Simulation summary

According to r²SCAN, BaCrS2 [P4/nmm] has a volume per atom of 24.4 Å3/atom.
According to r²SCAN+U, the gallium chromium tantalum oxide GaCrTaO6 [P4_2nm] has a volume per atom of 10.4 Å3/atom.
At the r²SCAN+U level, the potassium thallium uranium chloride KTl2UCl6 [C2/m] shows a volume per atom of 34.2 Å3/atom.
According to r²SCAN+U, BrI6U2 [P1] has a volume per atom of 53.4 Å3/atom.
At the r²SCAN+rVV10 level, niobium diselenide [P-6m2] shows a volume per atom of 24.5 Å3/atom. When NbSe2 (R3m) is measured, the volume is 21.62 Å³/atom (diffraction).
According to r²SCAN+rVV10, the rubidium silver bismuth chloride RbAg2BiCl6 [R3] has a volume per atom of 27.8 Å3/atom.
At the r²SCAN level, the cesium silver silicide Cs3AgSi4 [Pmmn] shows a volume per atom of 35.7 Å3/atom.
According to r²SCAN+rVV10, C13H16O4S [P2_1] has a volume per atom of 9.1 Å3/atom.
At the r²SCAN level, intermetallic BaYIn [P4/nmm] shows a volume per atom of 38.8 Å3/atom.
At the r²SCAN level, the sodium indium ruthenium oxide Na3In3RuO8 [R-3m] shows a volume per atom of 12.9 Å3/atom.
At the r²SCAN level, the yttrium zinc gallium germanide Y3ZnGa3Ge2 [P-62m] shows a volume per atom of 20.0 Å3/atom.
At the r²SCAN+rVV10 level, HInKSb [R3m] shows a volume per atom of 28.6 Å3/atom.